DFT results

antiperovskite Ca3PbO (space group Pm-3m) by WC (remark: doubtful) -> Hill-averaged shear modulus GH 44.17 GPa, isotropic Young's modulus in the Voigt–Reuss–Hill (VRH) scheme 105.5 GPa, C11 103.0 GPa, C12 34.66 GPa, C44 52.46 GPa, polycrystalline Poisson's ratio ν (Hill average) 0.194
AlGa5InSb7 (space group R3m, No. 160) by PET-MAD-S 1.6 (machine-learned potential) -> Hill-averaged shear modulus GH 26.53 GPa, isotropic Young's modulus in the Voigt–Reuss–Hill (VRH) scheme 67.05 GPa, C11 87.23 GPa, C12 29.23 GPa, C13 24.39 GPa, C33 95.39 GPa
zinc-blende ZnSe (space group F-43m) by PET-OMAD-S+D3(BJ) (machine-learned potential) -> Hill-averaged shear modulus GH 28.10 GPa, isotropic Young's modulus in the Voigt–Reuss–Hill (VRH) scheme 74.00 GPa, C11 89.77 GPa, C12 56.18 GPa, C44 39.66 GPa; vs experiment: shear modulus = 28.9 GPa (polycrystal, ultrasonic pulse-echo overlap), Young's modulus = 69 GPa, C11 = 82.6 GPa (298 K), C12 = 50.6 GPa (zinc blende), C44 = 40.6 GPa (298 K)
diamond-cubic germanium (space group Fd-3m, No. 227) by GFN1-xTB (tight binding) -> Hill-averaged shear modulus GH 34.10 GPa, isotropic Young's modulus in the Voigt–Reuss–Hill (VRH) scheme 87.93 GPa; vs experiment: shear modulus = 54.8 GPa, Young's modulus = 138 GPa
VTaN2 (space group Pmm2, No. 25) by PET-OMAD-S (machine-learned potential) -> Hill-averaged shear modulus GH 214.7 GPa, isotropic Young's modulus in the Voigt–Reuss–Hill (VRH) scheme 522.5 GPa, polycrystalline Poisson's ratio ν (Hill average) 0.217, polycrystalline longitudinal sound velocity 7.261 km s⁻¹, polycrystalline transverse sound velocity 4.366 km s⁻¹, elastic Debye temperature θD 676.9 K
NaSbTe2 (space group R-3m, No. 166) by PET-OMat-S (machine-learned potential) -> Hill-averaged shear modulus GH 15.42 GPa, isotropic Young's modulus in the Voigt–Reuss–Hill (VRH) scheme 39.12 GPa, total energy with respect to the P3m1 structure -112.7 meV per atom, polycrystalline Poisson's ratio ν (Hill average) 0.269, polycrystalline longitudinal sound velocity 3.086 km s⁻¹, polycrystalline transverse sound velocity 1.735 km s⁻¹
InSc5N6 (space group C2/m, No. 12) by MACE-MPA-0 (machine-learned potential) -> Hill-averaged shear modulus GH 138.4 GPa, isotropic Young's modulus in the Voigt–Reuss–Hill (VRH) scheme 333.0 GPa
CdZn3S3Se (space group Amm2, No. 38) by GGA-PBE -> Hill-averaged shear modulus GH 25.82 GPa, isotropic Young's modulus in the Voigt–Reuss–Hill (VRH) scheme 67.77 GPa, polycrystalline Poisson's ratio ν (Hill average) 0.313, polycrystalline longitudinal sound velocity 4.596 km s⁻¹, polycrystalline transverse sound velocity 2.400 km s⁻¹
NiCoFe (space group I4mm, No. 107) by PET-OMat-S (machine-learned potential) -> Hill-averaged shear modulus GH 56.01 GPa, isotropic Young's modulus in the Voigt–Reuss–Hill (VRH) scheme 151.4 GPa, C11 315.8 GPa, C12 65.21 GPa, C13 130.5 GPa, C33 244.4 GPa; vs experiment: NiCoFe (alloy, Fm-3m): shear modulus = 65 GPa (isotropic average from single-crystal sound velocities); NiCoFe (fcc, Fm-3m): Young's modulus = 162.3 GPa (tensile test)
Ru2SrBaO6 (space group Amm2, No. 38) by SevenNet-l3i5 (machine-learned potential) -> Hill-averaged shear modulus GH 61.82 GPa, isotropic Young's modulus in the Voigt–Reuss–Hill (VRH) scheme 161.3 GPa
Nb2TaC3 (space group Immm, No. 71) by MACE-MPA-0 (machine-learned potential) -> Hill-averaged shear modulus GH 193.4 GPa, isotropic Young's modulus in the Voigt–Reuss–Hill (VRH) scheme 490.2 GPa
SiGe (space group R-3m) by GGA-PBE -> Hill-averaged shear modulus GH 54.70 GPa, isotropic Young's modulus in the Voigt–Reuss–Hill (VRH) scheme 131.9 GPa, C11 154.8 GPa, C12 39.21 GPa, C13 30.49 GPa
GaScO3 (space group R32, No. 155) by r²SCAN -> Hill-averaged shear modulus GH 90.12 GPa, isotropic Young's modulus in the Voigt–Reuss–Hill (VRH) scheme 236.4 GPa, C11 356.8 GPa, C12 166.5 GPa, C13 134.4 GPa
CoFe2Ru (space group P4/mmm, No. 123) by MACE-MPA-0 (machine-learned potential) -> Hill-averaged shear modulus GH 85.88 GPa, isotropic Young's modulus in the Voigt–Reuss–Hill (VRH) scheme 224.5 GPa, C11 255.6 GPa, C12 162.8 GPa, C13 166.3 GPa, C33 243.2 GPa
Cu2O (space group Pn-3m) by GGA-PBEsol -> Hill-averaged shear modulus GH 5.59 GPa, isotropic Young's modulus in the Voigt–Reuss–Hill (VRH) scheme 16.55 GPa, C44 4.60 GPa; vs experiment: shear modulus = 10.3 GPa (single crystal, ultrasonic), Young's modulus = 30.12 GPa (cuprite), C44 = 13.6 GPa (cuprite, 293 K)
CuSbBr4 (space group P2/m, No. 10) by LDA -> Hill-averaged shear modulus GH 10.28 GPa, isotropic Young's modulus in the Voigt–Reuss–Hill (VRH) scheme 28.10 GPa, polycrystalline Poisson's ratio ν (Hill average) 0.367, polycrystalline longitudinal sound velocity 3.030 km s⁻¹, polycrystalline transverse sound velocity 1.389 km s⁻¹
Hf2PdPtGeSi (space group Pmm2) by PET-OMat-S (machine-learned potential) -> Hill-averaged shear modulus GH 62.41 GPa, isotropic Young's modulus in the Voigt–Reuss–Hill (VRH) scheme 164.1 GPa, polycrystalline Poisson's ratio ν (Hill average) 0.314, polycrystalline longitudinal sound velocity 4.575 km s⁻¹, polycrystalline transverse sound velocity 2.381 km s⁻¹, elastic Debye temperature θD 296.8 K
Ga2TeSe (space group R3m) by PBE+D3(BJ) -> Hill-averaged shear modulus GH 18.84 GPa, isotropic Young's modulus in the Voigt–Reuss–Hill (VRH) scheme 46.53 GPa, C11 80.50 GPa, C12 20.19 GPa, C13 12.38 GPa
VTi4CN4 (space group R3m, No. 160) by MACE-MPA-0 (machine-learned potential) -> Hill-averaged shear modulus GH 157.7 GPa, isotropic Young's modulus in the Voigt–Reuss–Hill (VRH) scheme 390.6 GPa, C11 441.7 GPa, C12 131.4 GPa, C13 163.7 GPa, C33 442.6 GPa
Al2AsSb (space group P3m1, No. 156) by PET-MAD-S 1.6 (machine-learned potential) -> Hill-averaged shear modulus GH 32.31 GPa, isotropic Young's modulus in the Voigt–Reuss–Hill (VRH) scheme 81.88 GPa, C11 102.8 GPa, C12 40.12 GPa, C13 28.71 GPa, C33 127.4 GPa
SnZrBa2O6 (space group P4/mmm, No. 123) by rigid-ion Morse (force field) -> Hill-averaged shear modulus GH 97.83 GPa, isotropic Young's modulus in the Voigt–Reuss–Hill (VRH) scheme 245.4 GPa, C11 293.1 GPa, C12 112.7 GPa, C13 89.98 GPa, C33 324.5 GPa
Cd7Pd (space group Pmm2, No. 25) by PET-OMAD-S (machine-learned potential) -> Hill-averaged shear modulus GH 24.44 GPa, isotropic Young's modulus in the Voigt–Reuss–Hill (VRH) scheme 65.87 GPa
CuAu-ordered Ga2PAs (space group P-4m2) by GFN1-xTB (tight binding) -> Hill-averaged shear modulus GH 33.58 GPa, isotropic Young's modulus in the Voigt–Reuss–Hill (VRH) scheme 85.48 GPa, C11 114.1 GPa, C12 28.99 GPa, C13 45.97 GPa, C33 94.66 GPa
Sn2SrPbO6 (space group P4/mmm, No. 123) by SevenNet-0 (machine-learned potential) -> Hill-averaged shear modulus GH 78.87 GPa, isotropic Young's modulus in the Voigt–Reuss–Hill (VRH) scheme 200.2 GPa, C11 270.3 GPa, C12 82.10 GPa, C13 81.43 GPa, C33 268.4 GPa